Computed values

tetragonal Al3Ge2 (P4/mbm) by PET-OMat-S (machine-learned potential) -> average volume per atom 18.2 A^3/atom
orthorhombic Ta2O5 (Cmmm), Cmmm starting structure by MACE-MPA-0 (machine-learned potential) -> average volume per atom 14.2 A^3/atom [measured: Ta2O5 (Pmmm): volume = 12.73 Å³/atom (diffraction)]
monoclinic ordered InP0.2As0.8 (Cm), biaxially strained by -4.5% in the (001) plane by AM05 -> average volume per atom 26.8 A^3/atom
CuVSSe (Pmm2) by PET-OMat-S (machine-learned potential) -> average volume per atom 20.5 A^3/atom
β-tridymite SiO2 (P63/mmc), -2% uniaxial strain along [1-100] by non-SCC DFTB (tight binding) -> average volume per atom 16.1 A^3/atom [measured: unstrained SiO2 (P63/mmc): volume = 15.23 Å³/atom (diffraction)]
cubic MgCr2O4 (Fd-3m), uniaxially strained by -2.4% along [111] by SCAN (remark: not the ground state) -> average volume per atom 10.3 A^3/atom [measured: unstrained MgCr2O4 (Fd-3m): volume = 10.33 Å³/atom (diffraction)]
Cs2RbI3 (I4/mmm) by SevenNet-l3i5 (machine-learned potential) -> average volume per atom 57.9 A^3/atom
trigonal TiSnS4 (P3m1), uniaxially strained by -1.5% along [11-20] by SevenNet-0+D3(BJ) (machine-learned potential) -> average volume per atom 20.4 A^3/atom
CaTe (P63/mmc) by GGA-PBE -> average volume per atom 33.1 A^3/atom [measured: CaTe (Fm-3m): volume = 31.93 Å³/atom (diffraction)]
cubic Hf4Co7Ge6 (Im-3m), biaxially strained by +0.75% in the (110) plane by PET-OMat-S (machine-learned potential) -> average volume per atom 14.3 A^3/atom
L10 FePt (P4/mmm) by MEAM (force field) -> average volume per atom 13.3 A^3/atom [measured: volume = 13.80 Å³/atom (diffraction)]
PtSnO2 (R-3m) by GGA-PBEsol -> average volume per atom 14.5 A^3/atom
tetragonal LaLuAl2O6 (I-42m), biaxially strained by -0.75% in the (001) plane by GGA-PBE -> average volume per atom 10.5 A^3/atom
tetragonal In2Ga2Al3P7 (I-4m2), uniaxially strained by -2% along [001] by SevenNet-l3i5 (machine-learned potential) -> average volume per atom 22.2 A^3/atom
ReSnTe4 (P3m1) by rev-vdW-DF2 -> average volume per atom 28.3 A^3/atom
orthorhombic ordered In0.5Al0.25Ga0.25P0.75As0.25 (Pmm2), at 2 GPa by r²SCAN -> average volume per atom 22.9 A^3/atom